We ran vdW-DF-cx on rhombohedral Sb (R-3m) and found that its longitudinal speed of sound is 3.53 km/s, its transverse speed of sound is 2.12 km/s and its Debye temperature is 212 K. In experiments on Sb (R-3m), the longitudinal speed of sound is 3420 m/s, or 3.42 km/s, the transverse speed of sound is 1800 m/s (295 K) and the Debye temperature is 211 K (rhombohedral). When KEuPSe4 (P2_1/m) is calculated with HSEsol, the spin moment of Eu is 6.92 μB. We ran DFT (LDA) on hcp Gd (P63/mmc) and found that its bulk modulus is 41 GPa. In experiments on it, the bulk modulus is 38.3 GPa (298 K, isothermal). We ran DFT (r2SCAN) on ZnBr2 (I4_1/acd) and found that its formation energy is -1.04 eV per atom. Experiment gives it a formation enthalpy of -328 kJ/mol (298 K). We ran G0W0 from HSE06 on Rb2AgVS4 (Fddd) (based on the r²SCAN-rVV10 crystal structure) and found that its theoretical least direct gap is 3.07 eV. When tausonite (SrTiO3) is calculated with revTPSS, the elastic constant C33 is 342 GPa, the elastic constant C44 is 115 GPa and the elastic constant C66 is 115 GPa. As measured, SrTiO3 (Pm-3m) has a C44 of 123.5 GPa (cubic perovskite, single crystal, 295 K). We ran HSE06+D3 on TiBr2 (P-3m1) (remark: in its own antiferromagnetic order) and found that its magnetic moment is 0.00 μB per atom. When K2SiO3 (P2_1/c) is calculated with rVV10, the volume is 16.8 Å³ per atom. As measured, K2SiO3 (P21/c) has a volume of 16.80 Å³/atom (diffraction). We ran QSGW with the vertex on InPS4 (I-4) (at the r2SCAN geometry) and found that its theoretical least direct gap is 4.26 eV. In the lab, it shows a band gap of 3.44 eV. We ran r²SCANh on Tl4Ta2S11 (P-1) and found that its lattice constant a is 8.007 Å, its lattice constant b is 9.040 Å, its lattice constant c is 13.316 Å, its cell angle α is 72.17 degrees, its cell angle β is 88.99 degrees and its cell angle γ is 85.06 degrees. When CsCdAuS2 (Cmme) is calculated with HSE06+D3, the volume is 26.8 Å³ per atom. Measurements on CsCdAuS2 (Cmme) find a volume of 27.93 Å³/atom (diffraction). We ran PET-OMATPES (a learned potential that was trained on r²SCAN), at its own relaxed structure and not DFT's on B20 RuGe (P2_13) and found that its volume is 14.3 Å³ per atom. We ran r²SCAN+rVV10 on CsCl-type YRh and found that its magnetic moment is 0.00 μB per atom. When YCu (Pm-3m) is calculated with r²SCAN+D4, the volume is 20.6 Å³ per atom. When scheelite LiLuF4 is calculated with vdW-DF-cx, the elastic constant C33 is 170 GPa, the elastic constant C44 is 39.4 GPa and the elastic constant C66 is 19.5 GPa. We ran DFT (r2SCAN) on gadolinium gallium garnet (Gd3Ga5O12) and found that its formation energy is -2.77 eV per atom.